Na$_5$NiSO$_2$ (space group P4/mmm), -2% biaxial strain in the (100) plane
functional: GGA-PBEsol
density of electronic states g(E) within roughly 0.2 eV on either side of the Fermi level: 0.610 states/eV per atom
spin polarization P close to the Fermi level: -100 %
maximum spin magnetic moment on a single atom: 0.769 μ_B
E(ε) − E(0): 5.450 meV atom⁻¹
mean biaxial stress (tension positive): -2.396 GPa

Fe$_2$HfTiO$_6$ (space group R3), at 4.5 GPa
functional: r²SCAN
density of electronic states g(E) within roughly 0.2 eV on either side of the Fermi level: 0.641 states/eV per atom
spin polarization P close to the Fermi level: -41.61 %
maximum spin magnetic moment on a single atom: 2.292 μ_B

Sn$_2$S$_2$SeTe (space group P3m1)
functional: GGA-PBE
density of electronic states g(E) within roughly 0.2 eV on either side of the Fermi level: 0.237 states/eV per atom

PbZnBiBr (space group P$\bar{6}$m2)
functional: rev-vdW-DF2
density of electronic states g(E) within roughly 0.2 eV on either side of the Fermi level: 0.288 states/eV per atom

Mg$_4$VN$_4$ (space group P$\bar{4}$3m), +1.2% biaxial strain in the (001) plane
functional: LDA
density of electronic states g(E) within roughly 0.2 eV on either side of the Fermi level: 0.342 states/eV per atom
spin polarization P close to the Fermi level: 99.93 %
maximum spin magnetic moment on a single atom: 1.149 μ_B

TaCu (space group P4/mmm)
functional: GGA-PBEsol
density of electronic states g(E) within roughly 0.2 eV on either side of the Fermi level: 0.826 states/eV per atom
modulus of rigidity (Hill average): 67.10 GPa
VRH Young's modulus: 181.8 GPa
single-crystal elastic constant C11: 279.6 GPa
single-crystal elastic constant C12: 184.8 GPa
single-crystal elastic constant C13: 164.7 GPa

WMoSi4 (space group C2/m), +1.5% biaxial strain in the (001) plane
functional: GGA-PBEsol
density of electronic states g(E) within roughly 0.2 eV on either side of the Fermi level: 0.105 states/eV per atom

diamond cubic Sn
functional: GGA-PBEsol
density of electronic states g(E) within roughly 0.2 eV on either side of the Fermi level: 0.068 states/eV per atom
modulus of rigidity (Hill average): 22.16 GPa
VRH Young's modulus: 56.54 GPa
single-crystal elastic constant C11: 62.48 GPa
single-crystal elastic constant C12: 31.72 GPa
single-crystal elastic constant C44: 28.31 GPa
experimental value: C11 69 GPa (inelastic neutron scattering), C12 29 GPa (diamond), C44 36.2 GPa (gray tin, 300 K); Sn (I41/amd): Young's modulus 55 GPa (298 K); Sn (tetragonal, I41/amd): shear modulus 18 GPa (298 K)

TiTaNbC$_3$ (space group P3m1), +2.25% biaxial strain in the (10-10) plane, other dimensions held
functional: LDA
density of electronic states g(E) within roughly 0.2 eV on either side of the Fermi level: 0.334 states/eV per atom
E(ε) − E(0): 24.34 meV atom⁻¹
mean biaxial stress (tension positive): 15.72 GPa

HfAlN (space group P31m)
functional: GGA-PBE
density of electronic states g(E) within roughly 0.2 eV on either side of the Fermi level: 0.346 states/eV per atom

Cd3SnS4 (space group Pm-3m)
functional: GGA-PBE
density of electronic states g(E) within roughly 0.2 eV on either side of the Fermi level: 0.153 states/eV per atom

BaAl$_4$Si$_3$ (space group P4/mmm), on the lattice of BaMg4Si3
functional: GGA-PBE
density of electronic states g(E) within roughly 0.2 eV on either side of the Fermi level: 0.356 states/eV per atom